Simulation summary

hybrid DFT (HSE06) run on potassium actinium niobium oxide K3AcNb2O8 (space group P-3m1) finished: calculated minimum direct energy gap = 5.68 eV, calculated E_g^SOC = 5.63 eV, calculated smallest direct gap including spin–orbit coupling (SOC) = 5.66 eV
hybrid DFT (HSE06) run on KCeFeS3 (space group Cmcm) finished: calculated minimum direct energy gap = 1.16 eV
hybrid DFT (HSE06) run on silver iron bromide AgFeBr4 (space group P-42c) finished: calculated minimum direct energy gap = 2.62 eV
hybrid DFT (HSE06) run on C22H24Cl2N2O4 (space group P-1) finished: calculated minimum direct energy gap = 2.63 eV, calculated E_g^SOC = 2.63 eV
DFT (r2SCAN) run on cesium cadmium hafnium fluoride CsCdHfF7 (space group Cmcm) finished: calculated minimum direct energy gap = 6.02 eV, calculated E_g^SOC = 5.97 eV
hybrid DFT (HSE06) run on ZnTaO3 (space group P-1) finished: calculated minimum direct energy gap = 2.95 eV, calculated E_g^SOC = 2.67 eV, calculated smallest direct gap including spin–orbit coupling (SOC) = 2.95 eV
hybrid DFT (HSE06) run on beryllium oxide (space group P6_3/m) finished: calculated minimum direct energy gap = 8.34 eV, calculated E_g^SOC = 8.31 eV; vs lab value: BeO (wurtzite, P63mc): band gap 10.6 eV
r2SCAN+U run on cadmium indium vanadium fluoride CdInVF6 (space group C2) finished: calculated minimum direct energy gap = 1.64 eV
hybrid DFT (HSE06) run on rubidium terbium molybdenum oxide RbTbMo2O8 (space group P-3m1) (remark: 4f levels left out) finished: calculated minimum direct energy gap = 5.57 eV
hybrid DFT (HSE06) run on PbMnH2Cl8 (space group C2/m) finished: calculated minimum direct energy gap = 1.80 eV, calculated E_g^SOC = 1.77 eV
hybrid DFT (HSE06) run on C14H13NO4 (space group Pc) finished: calculated minimum direct energy gap = 3.76 eV, calculated E_g^SOC = 3.69 eV
hybrid DFT (HSE06) run on Rb3WCl2F6 (space group P-3m1) finished: calculated minimum direct energy gap = 2.21 eV
hybrid DFT (HSE06) run on TiAtCl2 (space group Amm2) finished: calculated minimum direct energy gap = 2.31 eV, calculated E_g^SOC = 2.06 eV
r2SCAN+U run on Na2CoV2O4F6·2H2O (space group P2_1/c) finished: calculated minimum direct energy gap = 2.55 eV
hybrid DFT (HSE06) run on potassium chromium tin sulfide K2Cr2SnS6 (space group C2/m) finished: calculated minimum direct energy gap = 2.80 eV, calculated E_g^SOC = 2.58 eV
hybrid DFT (HSE06) run on Cd(SeH)Br (space group C2/m) finished: calculated minimum direct energy gap = 3.37 eV, calculated E_g^SOC = 3.10 eV
hybrid DFT (HSE06) run on calcium titanium oxide Ca6TiO8 (space group Fm-3m) finished: calculated minimum direct energy gap = 5.20 eV, calculated E_g^SOC = 5.18 eV
r2SCAN+U run on Li2CeMoO4 (space group I-4m2) finished: calculated minimum direct energy gap = 1.05 eV
DFT (r2SCAN) run on lithium strontium samarium sulfide LiSrSmS3 (space group C2/m) (remark: 4f levels left out) finished: calculated minimum direct energy gap = 2.11 eV
hybrid DFT (HSE06) run on Cs2Rb3Br3F2 (space group I4/mmm) finished: calculated minimum direct energy gap = 5.23 eV, calculated E_g^SOC = 5.07 eV, calculated smallest direct gap including spin–orbit coupling (SOC) = 5.07 eV
hybrid DFT (HSE06) run on strontium copper iridium oxide Sr3CuIrO6 (space group C2/c) finished: calculated minimum direct energy gap = 1.62 eV
hybrid DFT (HSE06) run on Ag6Ge2O7 (space group P21) finished: calculated minimum direct energy gap = 1.31 eV, calculated E_g^SOC = 1.13 eV
hybrid DFT (HSE06) run on Tl2PaNp2Se6 (space group C2/m) finished: calculated minimum direct energy gap = 2.05 eV
hybrid DFT (HSE06) run on barium zirconium titanium sulfide Ba2ZrTiS6 (space group R-3m) finished: calculated minimum direct energy gap = 0.65 eV, calculated E_g^SOC = 0.64 eV, calculated smallest direct gap including spin–orbit coupling (SOC) = 0.64 eV